First-principles data

ScAl3O6 (P-3m1), (10-10) slab, thickness t = 5.4 Å | DFT (PBE) | ionisation energy: 6.4 eV
Ni (Fm-3m), (111) surface, 12.2 Å film | DFT (PBE) | work function: 5.0 eV [expt.: work function 5.35 eV (fcc, (111) face)]
As2Se3 (arsenic(III) selenide) (C2/m) | PBE+D3(BJ) | directionally averaged hole effective mass (harmonic mean): 0.255 m0
ordered TiSi0.5Ge0.5 (C2/m) | DFT (r2SCAN) | lattice parameter a: 5.746 Å | unit-cell parameter b: 7.539 Å | unit-cell parameter c: 2.866 Å
ZrSiC2 (R3m) | SCAN | CBM effective mass: 0.50 m0
ordered In0.5Al0.5As0.5Sb0.5 (R3m), (11-20) slab, thickness t = 5.8 Å | DFT (PBEsol) (remark: doubtful: the cell's symmetry or starting geometry may have kept it from a lower structure) | ⟨dNN⟩: 2.660 Å | z_max − z_min of the slab's atomic positions: 4.799 Å | shortest interatomic distance: 2.475 Å
ordered MgS0.8Te0.2 (R-3m), (11-20) slab, thickness t = 5.7 Å | RPBE | ionisation energy: 4.0 eV
ordered Si0.125Ge0.875 (Amm2), B substitutional on Ge (BGe) (site 2 of 5), on 1 of 28 sublattice sites | DFT (PBE) (remark: doubtful) | substitutional energy: 0.9 eV
LaTe2 (lanthanum ditelluride) (Pma2), (100) slab, thickness t = 20.3 Å | MS2 | calculated electronic band gap: 0.0 eV
PdSi (palladium monosilicide) (P4/nmm), (001) slab, thickness t = 15.1 Å | DFT (r2SCAN) (remark: doubtful) | DOS near EF (about ±0.2 eV): 0.203 states/eV per atom
CuSe (copper monoselenide) (P4/nmm), two-dimensional structure, 1 monolayer | PBE+D3(BJ) | energy of cleavage: 0.8 J m-2
ordered AlTa0.5Nb0.5O4 (Cm), neutral O-site vacancy (VO) (site 4 of 8), 36-atom cell, μi = μi(pure element) | DFT (r2SCAN) | E_form: 6.6 eV